DFT-PBE run on trigonal GeSi2C3 in P3m1, #156, in the PbSi2C3 lattice finished: computed band gap Eg = 1.5 eV
PBE+D3(BJ) run on monoclinic titanium trisulfide in P21/m, #11, ε_biax = -0.75% in the (001) plane (remark: doubtful: the gap is so narrow that the bands may be crossed or inverted) finished: computed band gap Eg = 0.1 eV; vs experiment: unstrained TiS3 (P21/m): band gap = 1.3 eV
hybrid DFT (HSE06) run on monoclinic ScInN2 in C2/m, #12 finished: computed band gap Eg = 2.6 eV
HSE06@PBE run on hexagonal silicon pyrophosphate in P63/m, #176, ε_biax = +1% in the (0001) plane finished: computed band gap Eg = 8.0 eV
LAK run on orthorhombic GeSi3C4 in Pmm2, #25, ε_biax = -2% in the (001) plane finished: computed band gap Eg = 0.0 eV
DFT (LDA) run on monoclinic yttrium niobate in P21/c, #14, ε_biax = -1% in the (100) plane finished: computed band gap Eg = 2.1 eV; vs experiment: unstrained YNbO4 (C2/c): optical gap = 4.1 eV (absorbance spectrum)
DFT-PBE run on Bi3V3N8 in Pm, -2.4% uniaxial strain along [100] (remark: doubtful: the k-points may have missed a band edge, or a crossing of bands) finished: computed band gap Eg = 0.8 eV
DFT (r2SCAN) run on PbCdSeTe in R3m finished: computed band gap Eg = 0.4 eV
DFT-PBEsol run on TaSe2, sheet, +1% uniaxial strain in its plane, at right angles to a shortest lattice vector finished: computed band gap Eg = 0.0 eV
hybrid DFT (HSE06) run on tetragonal SmSbTe in P4/nmm, #129, [110]–[001] shear strain: +0.75% finished: computed band gap Eg = 0.0 eV
hybrid DFT (HSE06) run on orthorhombic CdZnSSe in Pmm2, #25 finished: computed band gap Eg = 2.1 eV; vs experiment: Cd0.5Zn0.5S0.5Se0.5 (wurtzite, P63mc): band gap = 2.45 eV (film, 300 K, optical transmission)
DFT-PBE run on TiCoNiSi6 in P3m1, +4.5% shear strain between [0001] and [11-20] finished: computed band gap Eg = 0.0 eV
optB88-vdW run on HfZn in Pm-3m finished: computed band gap Eg = 0.0 eV
DFT-PBEsol run on Zr3MoC4 in C2/m, +4.5% uniaxial strain along [001] finished: computed band gap Eg = 0.0 eV
DFT (r2SCAN) run on orthorhombic BaSnTi2O6 in Amm2, #38 finished: computed band gap Eg = 2.0 eV
HSEsol run on tetragonal lithium metaaluminate in P41212, #92, ε_biax = +1% in the (001) plane finished: computed band gap Eg = 6.3 eV